Simulation summary

formula; symmetry; case; experimental value; theory; remark; computed lowest direct bandgap [eV]
MoW2O9; Cmmm; -1.5% uniaxial strain along [001]; -; r2SCAN meta-GGA; -; 1.304
ordered Sn0.125Si0.875; Cm, No. 8; with the lattice vectors of GeSi7; -; HSE06 hybrid DFT; doubtful: the step to a band edge, which was taken from another method's bands, may not hold here; 0.922
Mg4SnSiO8; P3m1; on the lattice of Mg4GeSiO8; -; DFT (PBE); -; 3.389
In2Ga3As3P2; R3m; -; -; DFT-LDA; -; 0.407
WSeTe; P63mc, No. 186; -1.5% (0001) biaxial strain; -; DFT (PBEsol); -; 1.325
Al4P2BiSb; Pmm2, No. 25; -; -; DFT (PBE); -; 0.274
HfIn2MgO6; P-3m1, No. 164; under uniaxial strain of +2.25% in the [11-20] direction; -; GW (G₀W₀@PBEsol); -; 2.807
Ti4LaCa2NaO12; P-42m, No. 111; +1.6% (100) biaxial strain; -; rev-vdW-DF2; -; 1.835
In2SeS; P-3m1; -; -; PBE+D3(BJ); -; 0.566
NbNaO3; R3m, No. 160; sheared by +2.25% between the [1-100] and [11-20] axes; unstrained NbNaO3 (Pbcm): smallest direct gap = 4.45 eV (295 K, spectroscopic ellipsometry); HSE06@PBE; -; 4.934
SnGe2O6; C222, No. 21; -; -; HSE06@PBE; -; 4.572
zinc-blende InP; F-43m; +2.4% uniaxial strain along [001]; unstrained InP (F-43m): band gap = 1.29 eV (298 K); DFT (PBEsol); -; 0.462
cubic perovskite TiPbO3; -; Pm-3m starting model; -; GW (G₀W₀@PBE); -; 3.062
SnTiSr2O6; P4/mmm, No. 123; -; -; B3LYP; -; 4.888
hydrophilite (CaCl2); -; -; band gap = 10.5 eV (single crystal, XPS and quantum yield); GW (G₀W₀@PBE); -; 8.213
MgCdS2; P3m1; -1% uniaxial strain along [1-100]; -; r2SCAN meta-GGA; -; 2.460